* YSc3O6 (yttrium scandium oxide) (#11): r²SCAN calculated band gap 3.19 eV
* IrS4 (iridium sulfide) (#12): G0W0 with spin-orbit coupling calculated band gap 1.99 eV
* Sc3AlO6 (scandium aluminum oxide) (#148): r²SCANh calculated band gap 5.96 eV
* ordered Hf0.75Zr0.25O2 (#2): DD-RSH-CAM with spin-orbit coupling calculated band gap 6.58 eV
* rock-salt CdS (Fm-3m): HSE calculated band gap 1.23 eV; vs lab value: CdS (P63mc): band gap 2.5 eV
* NaSbSe2 (#166): HSE calculated band gap 1.15 eV; vs lab value: NaSbSe2 (Fm-3m): band gap 1.3 eV (298 K, approximate)
* CuIn3Sb2Te2 (Cm): r²SCAN+rVV10 calculated band gap 0.07 eV
* Mg3In2Se6 (magnesium indium selenide) (#166): r²SCAN+rVV10 calculated band gap 1.18 eV
* beryllium (#194): r²SCAN calculated band gap 0.00 eV; vs lab value: band gap 0 eV (a metal, no gap)
* Mg2GeO4 (Fd-3m): PBE0 calculated band gap 5.99 eV; vs lab value: Mg2GeO4 (spinel, Fd-3m): optical gap 5.1 eV (film, spectroscopic ellipsometry)
* Cu16In7Al8SbSe16S16 (#1): r²SCANh calculated band gap 1.72 eV
* rutile MgF2 (P42/mnm): HSE calculated band gap 9.47 eV; vs lab value: band gap 12.2 eV
* BiIn3S4 (bismuth indium sulfide) (#9): r²SCAN+rVV10 calculated band gap 0.89 eV
* Ba2PbO3 (P21/c): HSE calculated band gap 3.49 eV
* lithium calcium silicate (#31): HSE calculated band gap 6.90 eV
* CoNi2Bi2S2 (C2/m): r²SCAN calculated band gap 0.00 eV